DFT results

r²SCAN run on ordered NiPS1.5Se1.5 [R3] finished: magnetic moment per atom = 0.00 μB/atom
RPBE run on NaAgLu2O4 [I-4m2] (remark: doubtful: it includes the strain energy of another functional's geometry) finished: formation enthalpy = -2.21 eV atom⁻¹
LDA run on ZrGeSiO6 [P2] (remark: doubtful: it includes the strain energy of another functional's geometry) finished: formation enthalpy = -2.77 eV atom⁻¹
PET-MAD-S 1.6 (machine-learned potential) run on IrSeTe [Pmn21] finished: formation enthalpy = -0.29 eV atom⁻¹
GGA-PBEsol run on triiron tetraoxide [Fd-3m], under biaxial strain of -0.8% in the (110) plane (remark: not the ground state) finished: ρ = 5.890 g/cm³, mean nearest-neighbor separation = 1.909 Å, shortest O–neighbor distance in the first coordination shell = 1.901 Å, distance from O to its farthest first-shell neighbor = 1.927 Å, (110) out-of-plane strain = 1.246 %; vs experiment: unstrained Fe3O4 (inverse spinel, Fd-3m): density 5.2 g/cm³
r²SCAN run on ordered Zr0.5Ti0.5N [P4/mmm] finished: ρ = 6.332 g/cm³, mean nearest-neighbor separation = 2.215 Å, lattice constant a = 3.145 Å, lattice parameter c = 4.429 Å, minimum nearest-neighbour distance for Ti = 2.215 Å
GGA-PBEsol run on ordered Sn0.75Ge0.25O2 [Pmmm] (remark: doubtful: it includes the strain energy of another functional's geometry) finished: energy relative to the Immm ordering = 18.53 meV per atom
PBE0 run on CaPbCrNbO6 [F-43m] finished: maximum spin magnetic moment on a single atom = 2.797 μ_B
GGA-PBE run on GeSnSTe [P4/mmm] finished: atomic volume = 26.5 A^3/atom
PET-OMat-S (machine-learned potential) run on ordered In0.5Ga0.5P0.5Sb0.5 [Cm], uniaxially strained by -2.4% along [001] finished: strain energy = 2.563 meV per atom, σ (uniaxial, tension positive) = -1.169 GPa
MACE-MPA-0 (machine-learned potential) run on orthorhombic tridymite (SiO2) [C2221], +1% biaxial strain in the (001) plane finished: atomic volume = 16.1 A^3/atom; vs experiment: unstrained SiO2 (C2221): volume 15.08 Å³/atom (diffraction)
PBE0@PBE run on SnBi2Sb2Te7 [P3m1] (remark: doubtful: the step to a band edge, which was taken from another method's bands, may not hold here) finished: computed electronic band gap = 0.78 eV
PET-MAD-S 1.6 (machine-learned potential) run on Ga2AlBP4 [Pm] finished: atomic volume = 18.0 A^3/atom
GGA-PBEsol run on ordered PbMgS1.75Se0.25 [Cm], under biaxial strain of +1% in the (100) plane finished: computed smallest direct gap = 1.628 eV
SevenNet-l3i5 (machine-learned potential) run on ordered Mg0.75Cd0.125Zn0.125O [P4/mmm], uniaxially strained by +1% along [001] finished: strain energy = 0.584 meV per atom, σ (uniaxial, tension positive) = 1.771 GPa
GGA-PBEsol run on Sc2GaAl3N6 [Cm], uniaxially strained by -0.5% along [100] finished: atomic volume = 9.5 A^3/atom
GGA-PBE run on ordered Nb0.5Ta0.5Si [Pmm2] finished: DOS within ~0.2 eV of E_F = 0.395 states/eV per atom, mean carrier speed at the Fermi energy = 6.587 10⁵ m/s
PBE+D3(BJ) run on InGa2PBi2 [P3m1] (remark: doubtful: it includes the strain energy of another functional's geometry) finished: formation enthalpy = 0.05 eV atom⁻¹
GGA-PBE run on Ta2NbVO10 [Pm], -1.5% uniaxial strain along [001] finished: distance from Ta to its farthest first-shell neighbor = 2.223 Å, mean lateral strain ε_lat = 0.559 %
GW (G₀W₀@PBE) run on BeZnS2 [P3m1] finished: computed electronic band gap = 4.39 eV
r²SCAN run on B2 MgSc, uniaxially strained by +0.8% along [110] finished: atomic volume = 23.4 A^3/atom
HSE06@PBE run on Ba2CaMoO6 [Fm-3m], -3% biaxial strain in the (001) plane finished: computed electronic band gap = 3.85 eV
r²SCAN run on wurtzite AlN [P63mc], +1% biaxial strain in the (0001) plane finished: lowest zone-centre optic mode frequency (negative when imaginary) = 252.8 cm-1, ⟨ε_∞⟩ = 4.224; vs experiment: unstrained AlN (P63mc): electronic permittivity 4.6
vdW-DF-cx run on ordered AlSe0.5S0.5 [R3m] finished: formation enthalpy = -0.83 eV atom⁻¹